Simulation summary

Within PET-OMat-S (machine-learned potential), Ni4Pd (space group Immm) is found to have a volume of 11.8 Å³/atom. Pb$_{2}$Sn$_{4}$S$_{3}$Se$_{3}$ (space group P2/m, no. 10) was studied in GGA-PBE, where its volume equals 27.5 Å³/atom. Ru$_{11}$Mo (space group Pmm2, no. 25) was studied in GGA-PBE, where its volume equals 13.9 Å³/atom. Within GGA-PBEsol, Li4CaN2 (space group I41/amd) (+2.4% biaxial strain in the (001) plane) is found to have a volume of 13.1 Å³/atom. Within SevenNet-l3i5 (machine-learned potential), Na$_{4}$PNF$_{2}$ (space group P3m1, no. 156) (external pressure of 3 GPa) is found to have a volume of 15.1 Å³/atom. Within GGA-PBEsol, AsNbSe$_{4}$ (space group Cmmm, no. 65) is found to have a volume of 24.5 Å³/atom. ZrTiO4 (space group P21212) was studied in rigid-ion Morse (force field), where its volume equals 11.5 Å³/atom. Within PET-MAD-S 1.6 (machine-learned potential), Cd5HgTe6 (space group C2/m) (at 1 GPa) is found to have a volume of 28.5 Å³/atom. NaO$_{3}$Cl (space group P2$_{1}$/m, no. 11) was studied in rSCAN, where its volume equals 13.4 Å³/atom. As measured, NaO3Cl (P21/c) has a volume of 14.67 Å³/atom (diffraction). In2Al2As3Bi (space group Pm) was studied in GGA-PBEsol, where its volume equals 27.5 Å³/atom. Within SevenNet-l3i5 (machine-learned potential), PbSi$_{4}$C$_{5}$ (space group R3m, no. 160) is found to have a volume of 11.9 Å³/atom. Within PBEsol+D3(BJ), In2CS (space group P3m1) (+1% biaxial strain in the (0001) plane) is found to have a volume of 20.3 Å³/atom. D023 hafnium trialuminide (+2% biaxial strain parallel to (110)) was studied in GGA-PBE, where its volume equals 17.8 Å³/atom. Within SevenNet-l3i5 (machine-learned potential), PdNi2Si3 (space group P4mm) is found to have a volume of 12.4 Å³/atom. Ni (space group Fm-3m) was studied in r²SCAN, where its volume equals 10.5 Å³/atom. In the lab, it shows a volume of 10.94 Å³/atom (293 K, diffraction). Within PET-OMAD-S+D3(BJ) (machine-learned potential), BiSb$_{3}$S$_{6}$ (space group R3m, no. 160) is found to have a volume of 22.7 Å³/atom. GaAlP2 (space group P3m1) was studied in r²SCAN, where its volume equals 20.4 Å³/atom. Within MACE-MPA-0+D3(BJ) (machine-learned potential), zincblende cadmium telluride (uniaxially strained by -0.5% along [111]) is found to have a volume of 35.0 Å³/atom. In experiments on unstrained CdTe (F-43m), the volume is 34.01 Å³/atom (diffraction). Within GGA-PBE, GaAlSb$_{2}$ (space group P3m1, no. 156) is found to have a volume of 30.0 Å³/atom. Within Stillinger-Weber (force field), Cd$_{5}$S$_{3}$Se$_{2}$ (space group Cm, no. 8) (-1.5% biaxial strain parallel to (001)) is found to have a volume of 25.4 Å³/atom. NiSO$_{3}$F (space group P2$_{1}$/c, no. 14) was studied in PBE+U, where its volume equals 12.9 Å³/atom. delafossite silver aluminate (space group R$\bar{3}$m, no. 166) (uniaxially strained by -3.6% along [0001]) was studied in GGA-PBE, where its volume equals 11.1 Å³/atom. In experiments on unstrained AgAlO2 (P63/mmc), the volume is 11.09 Å³/atom (diffraction). HfSi$_{3}$N$_{4}$ (space group P4/mmm, no. 123) was studied in GGA-PBEsol, where its volume equals 12.0 Å³/atom. Within r²SCAN, β-NaFeO2-type magnesium silicon nitride (uniaxially strained by +2.4% along [010]) is found to have a volume of 10.7 Å³/atom. PbZnSSe (space group Pmm2) was studied in GGA-PBE, where its volume equals 26.6 Å³/atom. InBN$_{2}$ (space group P3m1, no. 156) was studied in GGA-PBEsol, where its volume equals 10.4 Å³/atom. Within r²SCAN, TaNbTiN3 (space group Amm2) is found to have a volume of 10.5 Å³/atom. Within GGA-PBEsol, Ti$_{5}$Te$_{2}$Se$_{2}$ (space group C2/m, no. 12) (-3.6% biaxial strain parallel to (100)) is found to have a volume of 18.1 Å³/atom. K$_{4}$ZnP$_{2}$ (space group C222$_{1}$, no. 20) was studied in PET-OMAD-S+D3(BJ) (machine-learned potential), where its volume equals 28.4 Å³/atom. Measurements on K4ZnP2 (R-3m) find a volume of 34.53 Å³/atom (diffraction). Al$_{2}$Ru (space group Fm$\bar{3}$m, no. 225) was studied in PET-OMat-S (machine-learned potential), where its volume equals 16.8 Å³/atom. WMo$_{3}$S$_{8}$ (space group P$\bar{6}$m2, no. 187) (-1% biaxial strain parallel to (0001)) was studied in PBE+D3(BJ), where its volume equals 17.0 Å³/atom. Pd4GeSi (space group P-6) (-1.5% biaxial strain in the (0001) plane) was studied in GGA-PBE, where its volume equals 14.8 Å³/atom.